ZrO2 in P42/nmc, (100)-oriented surface, 7.2 Å thick by GGA-PBE → ionization potential 6.03 eV
SnO2 in P3221, (0001)-oriented surface, 8.5 Å thick by GGA-PBE → ionization potential 7.50 eV [observed: SnO2 (P42/mnm): ionisation energy 8.6 eV]
Na4SnS4 in P-421c, (001) surface, 3.5 Å film by GGA-PBE → ionization potential 5.62 eV
LiAsSe2 in Cc, (010)-oriented surface, 10.8 Å thick by GGA-PBEsol → ionization potential 5.21 eV
alpha-quartz SiO2, (0001)-oriented surface, 5.4 Å thick by GGA-PBEsol → ionization potential 8.29 eV [observed: SiO2 (amorphous): ionisation energy 9.4 eV]
SnPt2S3Se3 in Cm, 2D form, thickness 1 layer by SCAN (remark: doubtful) → ionization potential 5.82 eV
PbCd2S3 in Imm2, (100)-oriented surface, 4.2 Å thick by HSE06@PBE → ionization potential 6.17 eV
WO2F2 in Cmcm, 2D form, thickness of 2 layers by DFT-LDA → ionization potential 8.79 eV
Cs4PBr in R-3m, (11-20) surface, 9.4 Å film by GGA-PBE → ionization potential 1.93 eV
Na5Cl3I2 in C2/m, (100) surface, 12.3 Å film by PW91 → ionization potential 6.64 eV
Bi2SSeTe in R3m, 2D form, thickness of 2 layers by DFT-LDA (remark: doubtful) → ionization potential 5.90 eV
zinc-blende CdTe, (110)-oriented surface, 7.0 Å thick by PBE0@PBE → ionization potential 6.12 eV [observed: ionisation energy 5.78 eV ((110) face, photothreshold)]
PbSnO2 in P21/m, 2D form, thickness 1 layer by GGA-PBEsol → ionization potential 4.50 eV
wurtzite AlP, (10-10)-oriented surface, 13.4 Å thick by AM05 → ionization potential 5.46 eV
ordered Cd0.25Zn0.75O in P3m1, (11-20)-oriented surface, 5.0 Å thick by PBEsol+D3 → ionization potential 5.70 eV
PbZrBr6 in P312, 2D form, thickness of 2 layers by HSE06@PBE → ionization potential 7.48 eV
4H-SnS2, 2D form, thickness of 2 layers by PBE+D3(BJ) → ionization potential 6.72 eV [observed: SnS2 (P-3m1): ionisation energy 6.44 eV (single crystal, 300 K, slight surface contamination, possible band bending, XPS)]
ordered Mg0.2Cd0.8Se0.6Te0.4 in R3m, (11-20)-oriented surface, 8.8 Å thick by LAK → ionization potential 5.84 eV
cubic BSb, (110)-oriented surface, 9.2 Å thick by RPBE → ionization potential 4.60 eV
GeSi4C in Cm, (010)-oriented surface, 3.6 Å thick by DFT-LDA → ionization potential 5.26 eV
ordered W0.5Mo0.5Te2 in Pmma, 2D form, thickness of 2 layers by HSE06@PBE → ionization potential 4.82 eV
BiSbSe2Te, neutral Bi-on-Te antisite (Bi_Te) (next to 4 Bi and 2 Sb) in a sheet, supercell size: 20 atoms by DFT-LDA → ionization potential 5.59 eV
Cu2SnS3 in Cc, (010) surface, 17.2 Å film by GGA-PBEsol → ionization potential 4.98 eV [observed: Cu2SnS3 (Cc): ionisation energy 5.18 eV (powder, photoemission yield spectroscopy)]
ordered W0.5Mo0.5Se2 in Pmma, 2D form, thickness of 2 layers by HSE06@PBE → ionization potential 5.18 eV